We ran DFT-r2SCAN on the yttrium germanide Y5Ge [C2/m] (remark: without LO-TO splitting) and found that its maximum zone-center phonon frequency (no LO-TO splitting) is 217 cm^-1.
When the Cu-Ga compound Cu5Ga [Cmmm] is calculated with SevenNet-0 (machine-learned potential), the heat of formation is -0.1 eV/atom.
We ran r²SCAN+SOC on the titanium ruthenium aluminum nitride Ti3RuAl2N2 [P3m1] and found that its heat of formation is -0.9 eV/atom.
We ran HISS+SOC on PbBaSO6 [P312] and found that its C33 is 130.4 GPa, its C44 is 36.26 GPa, its isotropic Poisson ratio (VRH) is 0.328, its v_L (polycrystal) is 5.244 km s⁻¹, its transverse elastic wave velocity in the polycrystal is 2.655 km s⁻¹ and its θ_D from the mean sound velocity is 365.8 K.
When rock-salt BaO [Fm-3m] (-0.5% biaxial strain in the (110) plane) is calculated with DD-r²SCANH, the calculated band gap is 4.1 eV. Experimentally, unstrained BaO (NaCl structure, Fm-3m) has a band gap of 3.98 eV (2 K, direct, at X).
When β-Sn (biaxially strained by +1.6% in the (100) plane, cell otherwise fixed) is calculated with DFT-HSE06 (remark: without LO-TO splitting), the maximum zone-center phonon frequency (no LO-TO splitting) is 120 cm^-1. In experiments on unstrained Sn (beta-Sn, body-centred tetragonal, I41/amd), the highest zone-centre phonon is 125.1 cm⁻¹ (300 K, Raman scattering).
When Ga3AlN3Sb [R3m] is calculated with PET-OMat-S (machine-learned potential), the Voigt–Reuss–Hill shear modulus is 53.00 GPa, the VRH Young's modulus is 136.7 GPa, the C11 is 184.3 GPa, the C12 is 76.75 GPa, the C13 is 62.88 GPa and the C33 is 202.6 GPa.
We ran HSE12s on Sn2ZrS2Se4 [P3m1] and found that its calculated minimum direct energy gap is 1.579 eV.
When the yttrium indium sulfide Y2In2S [R-3m] (biaxial ε_∥ = +1%, (0001) plane) is calculated with PET-MAD-S 1.6 (machine-learned potential), the E_strained − E_unstrained is 1.476 meV atom⁻¹ and the average in-plane stress (tensile positive) is 0.856 GPa.
We ran DFT-PBEsol on Ba3OS2 [P-3m1] and found that its electron band mass is 0.45 m_e.
When Sr2PdH4 [I4/mmm] is calculated with DFT-r2SCAN, the heat of formation is -0.6 eV/atom.
When Ge2Te3 [P-31m] is calculated with sX-LDA, the calculated band gap is 0.0 eV.